Simulation summary

Calculations on benitoite (BaTiSi3O9) with HSE06+D3 yield a volume of 13.1 Å^3/atom. In the lab, it shows a volume of 13.31 Å³/atom (diffraction). With r2SCANh, we obtain for hcp Sc in P63/mmc a magnetic moment of 0.75 μB per atom. Calculations on CsCl-type TlCl with r2SCAN+rVV10 yield a volume of 27.3 Å^3/atom. When it is measured, the volume is 29.68 Å³/atom (diffraction). With r2SCANh, we obtain for chalcopyrite AgGaSe2 a bulk modulus B of 58 GPa. Measurements on it find a bulk modulus of 59.8 GPa (chalcopyrite). With MS2, we obtain for CdI2-type VCl2 a lattice parameter a of 3.565 Å and a c lattice constant of 6.326 Å. Measurements on VCl2 (P-3m1) find a = 3.601, c = 5.835 Å (CdI2 type). Calculations on Cs2Hg3S4 in Ibam (structure from r2SCAN with the rVV10 vdW correction) with B3LYP yield a computed electronic band gap of 3.22 eV. When it is measured, the optical gap is 2.8 eV (roughly, at an unstated temperature). With vdW-DF3-opt2, we obtain for P-phase NaNbO3 a lattice parameter a of 5.503 Å, a unit-cell parameter b of 5.576 Å and a c lattice constant of 15.493 Å. When it is measured, a = 3.915 Å (perovskite, on the paper's own axes). Calculations on Nb2SnC MAX phase with r2SCAN yield an elastic constant C66 of 78.6 GPa.